* Pb2Ti2N3F3 (space group Pmmm, no. 47): DFT (PBE) (remark: without LO-TO splitting) highest-frequency Γ mode without LO–TO splitting 771 cm⁻¹
* ordered Cd0.5Zn0.5Se0.5Te0.5 (space group Pmm2, no. 25), biaxially strained by +2% in the (001) plane, cell otherwise fixed: PET-MAD-S 1.6 (machine-learned potential) (remark: without LO-TO splitting) highest-frequency Γ mode without LO–TO splitting 173 cm⁻¹
* niobium(III) nitride (space group Fm-3m, no. 225): PET-OMAD-S (machine-learned potential) (remark: without LO-TO splitting) highest-frequency Γ mode without LO–TO splitting 442 cm⁻¹
* ordered Mg0.5Zn0.5O (space group P4/mmm, no. 123), ε_biax = -3% in the (001) plane: rigid-ion Morse (force field) (remark: without LO-TO splitting) highest-frequency Γ mode without LO–TO splitting 662 cm⁻¹
* CuCoAl2 (space group Fm-3m, no. 225), constrained to the IrCoAl2 lattice: SevenNet-0 (machine-learned potential) (remark: without LO-TO splitting) highest-frequency Γ mode without LO–TO splitting 225 cm⁻¹
* ordered Al0.75In0.25N (space group Pm-3m, no. 221), uniaxially strained by -3% along [110]: DFT-LDA (remark: without LO-TO splitting) highest-frequency Γ mode without LO–TO splitting 810 cm⁻¹
* ordered CsGeBr1.5I1.5 (space group Cm, no. 8): PET-OMat-S (machine-learned potential) (remark: without LO-TO splitting) highest-frequency Γ mode without LO–TO splitting 185 cm⁻¹
* TiPtSi (space group Pnma, no. 62): PET-OMAD-S (machine-learned potential) (remark: without LO-TO splitting) highest-frequency Γ mode without LO–TO splitting 436 cm⁻¹
* indium mononitride (space group F-43m, no. 216), uniaxially strained by -2% along [111]: PET-OMat-S (machine-learned potential) (remark: without LO-TO splitting) highest-frequency Γ mode without LO–TO splitting 444 cm⁻¹ [lab value: InN (F-43m): highest zone-centre phonon 457 cm⁻¹ (film, Raman scattering)]
* SMoO6 (space group P4/mbm, no. 127): PET-OMat-S (machine-learned potential) (remark: without LO-TO splitting) highest-frequency Γ mode without LO–TO splitting 967 cm⁻¹
* Sn2CdSeTe2 (space group P3m1, no. 156): DFT (PBE) (remark: without LO-TO splitting) highest-frequency Γ mode without LO–TO splitting 133 cm⁻¹
* ordered Hg0.5Zn0.5Se (space group P3m1, no. 156): DFT (PBEsol) (remark: without LO-TO splitting) highest-frequency Γ mode without LO–TO splitting 207 cm⁻¹